First-principles data

Mo4C3 (R3m), (11-20) surface, 6.0 Å film by SevenNet-0 (machine-learned potential) → surface energy σ 2.29 J/m^2
SrAl₂S₄ (strontium thioaluminate) (#97) by GGA-PBEsol → formation energy per atom -1.46 eV per atom
2H ε-gallium(II) selenide, C-on-Se substitution (CSe) (site 1 of 2), 1 out of 16 by r2SCAN+rVV10 (remark: doubtful) → substitutional energy 4.17 eV
HgZn₂SSe₂ (#119) by AM05 → Debye temperature from elastic wave velocities 208.0 K
Nb₃MoCN₂ (100) surface (#71), thickness t = 6.5 Å by r²SCAN → DOS within ~0.2 eV of E_F 0.483 states/eV per atom
CsInBr₃ (#148), neutral vacancy on the Br sublattice (VBr), 30-atom cell, μ_i = μ_i(pure element) by r²SCAN → ΔE_f 2.42 eV
BaAg₂Te₂ (010) surface (#62), thickness t = 9.2 Å by HSE → ionization potential (IP) 4.68 eV
GaAl₂N₃ (#9) by MS-B86bl → calculated energy band gap 3.56 eV; vs experiment: GaAl2N3 (alloy, P63mc): band gap 4.87 eV (film, optical transmittance and reflectance)